| Crystal | Symmetry | System | Theory | Calculated bandgap energy [eV] | expt. |
|---|---|---|---|---|---|
| lithium zinc orthophosphate | I-4, tetragonal | - | HSE06 | 6.24 | - |
| Ni3Sn2Pb | R32, rhombohedral | - | HSE06 | 0.00 | - |
| CoNi2Ga | P4/mmm | -2% uniaxial strain along [001] | HSE06 | 0.00 | - |
| TaRuAs | F-43m, cubic | +1.5% biaxial strain in the (111) plane | evGW0@r²SCAN | 0.74 | - |
| Ga2Te3 | Cc | - | HSE12 | 1.68 | Ga2Te3 (sphalerite, F-43m): band gap = 1.35 eV (298 K) |
| Ca3S2Se | P-3m1, trigonal | - | WC | 2.05 | - |
| zinc monoxide | R3m, rhombohedral | - | HSE06 | 2.48 | ZnO (P63mc): band gap = 3.37 eV (powder, 10 K, photoluminescence) |
| Pd7Hg | Fm-3m, cubic | - | HSE06 | 0.00 | - |
| LaFeCo2 | R-3m, rhombohedral | - | PBEsol+SOC | 0.00 | - |
| LuPd4In | F-43m, cubic | on the lattice of LuCu4In | LAK | 0.00 | - |
| Cd5SSe3Te | R3m, rhombohedral | - | r²SCAN+SOC | 0.00 | - |
| ScInAl2N4 | C2/m, monoclinic | -0.8% biaxial strain in the (100) plane | HSE06 | 3.15 | - |